r2SCAN gives olivine-type Cd2GeO4 (space group Pnma) a max. principal κ_L (300 K, BTE, r2SCAN) of 4.82 W/(m·K).
r2SCAN predicts that the (12-32) Y2Zn15Ga2 surface (space group R-3m) has a γ_surf of 1.16 J/m2.
r2SCAN+rVV10 gives Ba2HfO4 (space group I4/mmm) a mean atomic volume of 16.5 A^3/atom.
r2SCAN, quasi-harmonic to first order predicts that Cs2Li2GeO4 (space group P-1) has a direction-averaged linear expansion coefficient α_L(300 K) computed with the r2SCAN functional of 18.7 ppm/°C, a r2SCAN Grüneisen parameter γ at 300 K of 0.97, an isochoric temperature derivative of pressure at 300 K from r2SCAN of 1.90 MPa/K, a r2SCAN a-axis CTE at 300 K of 23.1 ppm/°C, a linear thermal expansion coefficient along the b axis at 300 K (r2SCAN) of 27.3 ppm/°C and a c-axis CTE at 300 K (r2SCAN) of 5.8 ppm/°C.
r2SCAN+rVV10 gives the (102) Zn2GeSe4 surface (space group I-4) a γ_surf of 0.68 J/m2.
r2SCAN gives Heusler Au2ZrIn a ΔH_f of -0.52 eV per atom.
r2SCAN+rVV10, from the Fermi surface predicts that Nb3C2 (space group Fddd) has an average unscreened plasma frequency of 2.75 eV.
r2SCANh predicts that kesterite Ag2ZnSiSe4 has a calculated band gap of 2.03 eV.
Experiment gives Bi (R-3m) a density of 9.8 g/cm³ (rhombohedral, 298 K) and a cohesive energy of 2.17 eV per atom (trigonal). r2SCAN+rVV10 gives rhombohedral Bi (space group R-3m) a density of 9.77 g/cm³, a ΔE vs. competing phases of 0 meV per atom, a crystal binding energy relative to isolated atoms of 2.55 eV per atom and a DOS at the Fermi level of 0.07 per eV per atom.
r2SCANh predicts that ZnInGaSe4 (space group I-4) has a calculated band gap of 2.33 eV.
r2SCAN+rVV10 predicts that Cu2MgIn2S5 (space group Cm) has a magnetization M of 0.00 Bohr magnetons per atom.
r2SCAN predicts that La2Ti2O7 (space group P21) has a lattice thermal conductivity along the a axis at 300 K from the Boltzmann transport equation with r2SCAN of 2.38 W/(m·K), a BTE-calculated b-direction phonon thermal conductivity κ_ph at 300 K in r2SCAN of 2.17 W/(m·K), a c-axis phonon thermal conductivity κ_ph at T = 300 K (Boltzmann transport equation, r²SCAN meta-GGA) of 1.09 W/(m·K), a phonon mean free path at 50% cumulative lattice thermal conductivity at 300 K (BTE, r2SCAN) of 8.5 nm, an average lattice thermal conductivity κ_L at 300 K without isotope scattering (Boltzmann transport equation, r2SCAN) of 1.87 W/(m·K) and a 4-phonon to total scattering rate ratio for heat-carrying modes (phonon BTE, r2SCAN, 300 K) of 10.5 %.
r2SCAN predicts that La2Pd5Ga3 (space group Ibam) has a median-to-maximum ratio of the plasma frequencies along the three principal axes of 0.91, a solar absorptance α_s (flat surface) of 39 %, a light transmittance τ_v of a layer of thickness 10 nm under daylight illumination of 30 %, a LSPR quality factor −ε′/ε″ (λ = 633 nm) of 0.28, a reflectivity at 633 nm of 56 % and a ΔR between polarizations at 633 nm of 3 points.
r2SCAN gives the (001) BaAg2GeS4 surface (space group I-42m) a valence band maximum below the vacuum level of 5.27 eV.
r2SCAN predicts that KTeCl5 (space group Cc) has a mean atomic volume of 31.3 A^3/atom.
r2SCAN gives the (01-12) BaLaMgRuO6 surface (space group R3) (remark: may be polar) a γ_surf of 1.28 J/m2.
r2SCAN predicts that TiNiSi-type TiPtGe has a bulk modulus K of 186 GPa.
r2SCAN gives MgNiTe2 (space group P-3m1) a ΔH_f of -0.47 eV per atom.
r2SCAN+U+V gives CuMnVO4 (space group Cmcm) (element: Mn) an average linear-response Hubbard U (r2SCAN) of 6.51 eV and a mean extended Hubbard parameter V for metal–ligand pairs (r2SCAN, linear response) of 1.07 eV.
a Pourbaix diagram (r2SCAN, with tabulated energies of ions and oxides) gives Co3AlSi5 (space group C2/c) (pH: 7) a ΔG_pbx (pH 7, 1.23 V) of 6.47 eV per atom, a fraction of non-O, non-H atoms dissolved or released as gas at pH 7 and 1.23 V of 44 % and a PBR based on oxygen-containing solid products (pH 7, 1.23 V) of 1.5.
r2SCAN+D4 predicts that the (10-17) Sb4Te2S surface (space group R-3m) (remark: perhaps lowered by a distortion) has a γ_surf of 0.41 J/m2.
r2SCAN gives the (010) MgAg2Au3 surface (space group Cmmm) a work function Φ of 4.37 eV.
HSE06 gives GaAl2P3 (space group P3m1) (temperature: 300) a c-axis κ_l at T = 300 K obtained by solving the BTE at the HSE06 level of 38.55 W/(m·K).
HSE06 predicts that InAsTe3 (space group C2/m) has a calculated minimum direct energy gap of 0.35 eV, a calculated band gap with SOC of 0.18 eV, a density of 5.35 g/cm³ and a ΔE vs. competing phases of 105 meV per atom.